compound; space group; system; theory; remark; result; lab value
Sc2Ni3; Cmce; -; r²SCAN; -; bulk elastic modulus 129 GPa; -
Rb2Sc2Bi2S; I4/mmm; -; PET-MAD-S 1.6 (machine-learned potential); -; cell volume per atom 33.4 Å³ per atom; -
ZnV2O4; R3m; spins alternating (11-20) planes; vdW-DF2; doubtful: the cells may be in different spin or electronic states, so their differences needn't come from the stated change; "electronic DOS in a window of about ±0.4 eV centered on the Fermi energy 0.398 states/eV per atom; spin polarisation near the Fermi level 25.68 %; maximum site-projected spin moment 1.257 Bohr magnetons"; ZnV2O4 (Fd-3m): ordered moment 0.65 μB (for V, in the slightly tetragonal phase below 51 K, at 1.8 K, by neutron diffraction, on a powder)
Ga4Al2N5P; Cm; external pressure of 6 GPa; mTASK; -; "threshold energy for strong absorption (10 per micrometer) 4.414 eV; reflectivity at 589 nm 15.99 %; real refractive index (589 nm) 2.333; extinction coefficient k at 589 nm 0.003; real refractive index (193 nm) 2.832; extinction coefficient k at 193 nm 0.928"; -
Lu2Ge2Te7; C2/m; -; PET-OMAD-S (machine-learned potential); -; cell volume per atom 35.5 Å³ per atom; -
InSbS2; R3m; +0.75% biaxial strain in the (0001) plane; LDA; -; calculated smallest valence-to-conduction band gap at the same k-point 0.704 eV; -
Nb7Cu; I4/mmm; sheared by +3.6% between the [001] and [100] axes; GGA-PBEsol; -; calculated bandgap 0.00 eV; -
CI4 (carbon tetraiodide); I-42m; uniaxial strain ∥ [110]: +1.6%; r2SCAN+D3(BJ); -; "E(ε) − E(0) 0.284 meV atom⁻¹; uniaxial stress σ (positive in tension) 0.180 GPa"; -
C6H15Cl3CuN2O; Pna21; external pressure of 1 GPa; CHGNet 0.3.0+D3(BJ) (machine-learned potential); -; lowest zone-center optical phonon frequency (negative if imaginary) 20.42 cm-1; -
BaAg2SbSi; I4mm; -; r2SCAN-L; -; electronic DOS in a window of about ±0.2 eV centered on the Fermi energy 0.265 states/eV per atom; -
C10Cl8 (octachloronaphthalene); P21/c; -; LDA; doubtful: it includes the strain energy of another functional's geometry; enthalpy of formation -0.06 eV/atom; -
LiTaPtZn; F-43m; -; N12; -; enthalpy of formation -0.38 eV/atom; -
TaFeGa5; P4/mmm; -1.5% biaxial strain in the (001) plane; r²SCAN; -; strain component in the direction normal to (001) 1.508 %; -
K2MnBr4; I4/mmm; on the lattice of Rb2MnBr4; MACE-MPA-0 (machine-learned potential); -; bulk elastic modulus 12 GPa; -
Zr2Nb2B3; C2/m; -; HSE; -; electronic DOS in a window of about ±0.2 eV centered on the Fermi energy 0.347 states/eV per atom; -
Ni3Ag6InSb; Cm; uniaxial strain ∥ [010]: -0.5%; r²SCAN; -; "lattice parameter a 8.682 Å; cell length b 4.041 Å; c lattice constant 10.64 Å; density 9.896 g/cm^3; mean nearest-neighbour (NN) spacing 2.734 Å; minimum distance from Ni to its nearest neighbors 2.696 Å"; -
Ba8Cd3Cu3Zn2; P1; -; HSEsol; -; calculated bandgap 0.00 eV; -
C5H4O3; P21/c; at 6 GPa; rVV10; -; cell volume per atom 7.9 Å³ per atom; C5H4O3 (P21/c) at ambient pressure: volume 9.97 Å³/atom (120 K, diffraction)
In4P2BiSb; Pm; Pm-ordered, unlike-pair fraction 50%; HSE; -; calculated bandgap 0.00 eV; -
Mg2NiCu3; R-3m; -; optB88-vdW; -; electronic DOS in a window of about ±0.2 eV centered on the Fermi energy 0.348 states/eV per atom; -
TiCrIrZn; F-43m; uniaxial strain ∥ [001]: -3%; PBEsol+DMFT; -; "largest screened d-shell local moment in the paramagnetic phase 3.068 Bohr magnetons; largest equal-time local magnetic moment of any d shell 3.379 Bohr magnetons"; -
LaZn2GeC; Cmcm; +1.6% biaxial strain in the (001) plane, other dimensions held; r²SCAN; -; calculated bandgap 0.00 eV; -
wurtzite InSb; P63mc; +2.4% uniaxial strain along [0001]; GGA-PBEsol; -; calculated bandgap 0.00 eV; unstrained InSb (sphalerite, F-43m): band gap 0.17 eV (300 K, direct)
Ni4SiGe3; Pm; +3% (010) biaxial strain, out-of-plane dimension fixed; LDA; doubtful; E(ε) − E(0) 24.89 meV atom⁻¹; -